Simulation summary

HSE06@PBE gives the AlAs3In2 (100) surface (I-4m2) (t_film = 4.2 Å) a computed smallest direct gap of 2.262 eV. HSE06 predicts that the cuprite-type disilver oxide (111) surface (t_film = 8.3 Å) has a computed smallest direct gap of 1.482 eV. As measured, bulk Ag2O (Pn-3m) has a band gap of 1.2 eV (300 K). PBEsol gives the AlGaHgO4 (11-20) surface (R3m) (t_film = 6.3 Å) a computed smallest direct gap of 1.723 eV. PBE0@PBE gives wurtzite-derived magnesium germanium nitride a computed smallest direct gap of 4.749 eV. Experiment gives MgGeN2 (Pna21) a band gap of 4.28 eV (film, optical transmittance). r2SCAN predicts that the Al2GaInN4 (010) surface (Cm) (t_film = 4.8 Å) has a computed smallest direct gap of 1.425 eV. r2SCAN predicts that the (111) facet of gray tin (elemental tin) (7.6 Å thick hydrogen-passivated film) has a computed smallest direct gap of 0.506 eV. In the lab, bulk Sn (Fd-3m) shows a band gap of 0 eV (at an unstated temperature). MS2 predicts that CdMgSSe (P3m1) has a computed smallest direct gap of 1.836 eV. PBE+D3(BJ) predicts that an ultrathin sheet of Pt2SSe5Sn (Cm) (2L) has a computed smallest direct gap of 0.904 eV.